{"compound": "dinickel germanide", "space_group": "P6_3/mmc, no. 194", "method": "DFT-r2SCAN", "lattice constant a [Å]": 3.980, "unit cell dimension c [Å]": 5.036, "mass density [g/cc]": 9.135, "mean nearest-neighbor separation [Å]": 2.371, "minimum distance from Ni to its nearest neighbors [Å]": 2.298, "longest Ni–X distance (X = first-shell neighbor) [Å]": 2.620, "experiment": "a = 3.934, c = 5.056 Å (B8_1)"}
{"compound": "Cu12PtEu", "space_group": "Fm-3c, no. 226", "method": "PBE+U", "lattice constant a [Å]": 11.77}
{"compound": "ZrVS4", "space_group": "P-6m2", "method": "PBE+D3(BJ)", "lattice constant a [Å]": 3.357, "unit cell dimension c [Å]": 11.70, "mass density [g/cc]": 3.932, "mean nearest-neighbor separation [Å]": 2.466, "minimum distance from Zr to its nearest neighbors [Å]": 2.528, "longest Zr–X distance (X = first-shell neighbor) [Å]": 2.528}
{"compound": "ZnCa2N2", "space_group": "I4/mmm, no. 139", "method": "DFT-PBEsol", "lattice constant a [Å]": 3.550, "unit cell dimension c [Å]": 12.46, "mass density [g/cc]": 3.670, "mean nearest-neighbor separation [Å]": 2.044, "experiment": "a = 3.583, c = 12.658 Å (powder X-ray diffraction)"}
{"compound": "SnTiPb2O6", "space_group": "I4/mmm, no. 139", "method": "DFT-PBEsol", "lattice constant a [Å]": 5.650, "unit cell dimension c [Å]": 7.989, "mass density [g/cc]": 8.815, "mean nearest-neighbor separation [Å]": 2.136}
{"compound": "ordered Sc0.5Al0.5N", "space_group": "P4/mmm, no. 123", "system": "under 9 GPa pressure", "method": "DFT-PBE", "lattice constant a [Å]": 3.024, "unit cell dimension c [Å]": 4.294, "mass density [g/cc]": 4.228, "mean nearest-neighbor separation [Å]": 2.138, "minimum distance from Sc to its nearest neighbors [Å]": 2.138, "longest Sc–X distance (X = first-shell neighbor) [Å]": 2.147}
{"compound": "ordered SnTe1.5S0.5", "space_group": "Cm, no. 8", "system": "biaxial ε∥ = -1.5%, (010) plane", "method": "r2SCAN+D3(BJ)", "lattice constant a [Å]": 26.38, "lattice parameter b [Å]": 4.041, "unit cell dimension c [Å]": 6.851, "mass density [g/cc]": 6.119, "mean nearest-neighbor separation [Å]": 2.774, "minimum distance from Te to its nearest neighbors [Å]": 2.870}
{"compound": "NbHfN2", "space_group": "P-6m2, no. 187", "method": "DFT-PBEsol", "lattice constant a [Å]": 3.021, "unit cell dimension c [Å]": 5.493, "mass density [g/cc]": 11.45, "mean nearest-neighbor separation [Å]": 2.209, "minimum distance from Hf to its nearest neighbors [Å]": 2.242, "longest Hf–X distance (X = first-shell neighbor) [Å]": 2.242}
{"compound": "PtRu", "space_group": "P-6m2, no. 187", "system": "under 2 GPa pressure", "method": "DFT-r2SCAN", "lattice constant a [Å]": 2.753, "unit cell dimension c [Å]": 4.382, "mass density [g/cc]": 17.10, "mean nearest-neighbor separation [Å]": 2.707, "minimum distance from Pt to its nearest neighbors [Å]": 2.707, "longest Pt–X distance (X = first-shell neighbor) [Å]": 2.753}
{"compound": "AlGa5P6", "space_group": "P3m1, no. 156", "system": "biaxial ε∥ = +1%, (0001) plane", "method": "DFT-PBE", "lattice constant a [Å]": 3.922, "unit cell dimension c [Å]": 19.12, "mass density [g/cc]": 3.662, "mean nearest-neighbor separation [Å]": 2.396, "minimum distance from Ga to its nearest neighbors [Å]": 2.395, "longest Ga–X distance (X = first-shell neighbor) [Å]": 2.401}
{"compound": "ordered In0.2Ga0.2Al0.6P", "space_group": "Imm2, no. 44", "system": "biaxial ε∥ = -1.2%, (010) plane", "method": "DFT-PBEsol", "lattice constant a [Å]": 3.871, "lattice parameter b [Å]": 3.954, "unit cell dimension c [Å]": 27.40, "mass density [g/cc]": 3.329, "mean nearest-neighbor separation [Å]": 2.370, "minimum distance from In to its nearest neighbors [Å]": 2.497}
{"compound": "ZnO", "space_group": "F-43m", "method": "DFT-PBE", "lattice constant a [Å]": 4.619, "mass density [g/cc]": 5.486, "mean nearest-neighbor separation [Å]": 2.000, "experiment": "a = 4.47 Å (zinc-blende); ZnO (zincite, P63mc): density = 5.61 g/cm³"}